Crystal  Space group  System  experimental value  Theory  Remark  Result
HgZnS2  Pm  neutral S interstitial, 24-atom cell  -  HSE03  -  calculated maximum bandgap in the neighbourhood of the Fermi energy 1.207 eV; calculated highest occupied to lowest unoccupied eigenvalue gap 1.207 eV
Ba2F2BrI  P4mm  neutral F vacancy, 24-atom cell  -  DD-r2SCANH  -  calculated maximum bandgap in the neighbourhood of the Fermi energy 3.717 eV; calculated highest occupied to lowest unoccupied eigenvalue gap 2.501 eV; total spin magnetic moment of the cell 1 μB; largest local spin magnetic moment μ_spin 0.039 μB
SrCu2O2  Fddd  Ga substituting for Cu, 1 in 12  undoped SrCu2O2 (I41/amd): band gap = 3.3 eV  RS-DDH  -  calculated maximum bandgap in the neighbourhood of the Fermi energy 2.264 eV; calculated highest occupied to lowest unoccupied eigenvalue gap 2.264 eV
orthorhombic Ba₄SeTe₃  Pmmm  substitutional Sb impurity at the Te site (SbTe) (site 2 of 2), 1 of 12 replaced  -  GW (G₀W₀@r2SCAN)  -  calculated maximum bandgap in the neighbourhood of the Fermi energy 1.070 eV
chalcopyrite cadmium silicon arsenide  -  substitutional Tl impurity at the Cd site (TlCd), 1 of 8 replaced  undoped CdSiAs2 (chalcopyrite, I-42d): band gap = 1.6 eV (298 K)  HSE06  -  calculated maximum bandgap in the neighbourhood of the Fermi energy 0.690 eV; calculated highest occupied to lowest unoccupied eigenvalue gap 0.000 eV
monoclinic O₄ScY  Cm  substitutional Ti impurity at the Y site (TiY), 12.5% Ti substitution  -  HSE06  -  calculated maximum bandgap in the neighbourhood of the Fermi energy 1.841 eV; calculated highest occupied to lowest unoccupied eigenvalue gap 0.000 eV; total spin magnetic moment of the cell 1 μB; largest local spin magnetic moment μ_spin 0.226 μB
monoclinic BaMg₂Sb₂  C2/c  substitutional As impurity at the Sb site (AsSb), 1 of 16 replaced  -  GAM  -  calculated maximum bandgap in the neighbourhood of the Fermi energy 0.863 eV; calculated highest occupied to lowest unoccupied eigenvalue gap 0.863 eV
orthorhombic CrO₈SbSc₂  Cmmm  -  -  HSE06  -  calculated maximum bandgap in the neighbourhood of the Fermi energy 1.583 eV; calculated highest occupied to lowest unoccupied eigenvalue gap 1.583 eV; largest local spin magnetic moment μ_spin 1.111 μB
monoclinic Sn₃O₄ (tritin tetroxide)  P2₁/c  substitutional Te impurity at the Sn site (TeSn) (3-fold site), 1 of 12 replaced  Sn3O4 (P21/c): band gap = 2.61 eV (nanostructure, diffuse reflectance)  rVV10  doubtful  calculated maximum bandgap in the neighbourhood of the Fermi energy 0.872 eV
trigonal S₇Se₃Sn₄Zr  P3m1  substitutional I impurity at the Se site (ISe) (site 1 of 3), 1 of 9 replaced  -  rVV10  doubtful: the moment doesn't fit the electron count, so bands are partly filled on this k-mesh  calculated maximum bandgap in the neighbourhood of the Fermi energy 0.260 eV; calculated highest occupied to lowest unoccupied eigenvalue gap 0.000 eV
monoclinic Mo₃Se₆Te₂W  Cm  substitutional P impurity at the Se site (PSe) (site 1 of 3), 1 of 12 replaced  -  HSE06  -  calculated maximum bandgap in the neighbourhood of the Fermi energy 0.575 eV; calculated highest occupied to lowest unoccupied eigenvalue gap 0.000 eV
monoclinic HfMgO₁₂Sc₆  C2  -  -  PBEsol  -  calculated maximum bandgap in the neighbourhood of the Fermi energy 3.872 eV; calculated highest occupied to lowest unoccupied eigenvalue gap 3.872 eV